Simulation summary

Within HSE, TiSn2O4 [P42/mbc] is found to have a net moment of 0.00 μB per atom.
Sc6Te2S [P21/c] was studied in r²SCAN, where its net moment equals 0.00 μB per atom.
CuNbTe2 [P21/m] was studied in optB86b-vdW, where its net moment equals 0.00 μB per atom.
Within r²SCAN+D4, ZnAlF5·2H2O [Imma] is found to have a net moment of 0.00 μB per atom.
Within r²SCAN, Ba5Sb4 [Cmce] is found to have a net moment of 0.00 μB per atom.
Within HSE06+D3, AuSb4Te7 [P-3m1] is found to have a net moment of 0.00 μB per atom.
Within r²SCAN, LiSrTl4 [Cmcm] is found to have a net moment of 0.00 μB per atom.
Within r²SCAN+U, NiCO3 [R-3c] is found to have a net moment of 0.00 μB per atom.
L21 Mn2CoAl was studied in r²SCAN, where its net moment equals 2.07 μB per atom. Experiment gives Mn2CoAl (F-43m) a saturation moment per atom of 0.4825 μB (polycrystal, spontaneous magnetisation from isotherms at 2 K up to 10 T).
Within r²SCAN, Pd7AuAs2 [I4/mmm] is found to have a net moment of 0.00 μB per atom.
Sb8S3 [R-3m] was studied in optB86b-vdW, where its net moment equals 0.00 μB per atom.
ilmenite-type TiSnO3 [R-3] was studied in r²SCAN+rVV10, where its net moment equals 0.00 μB per atom.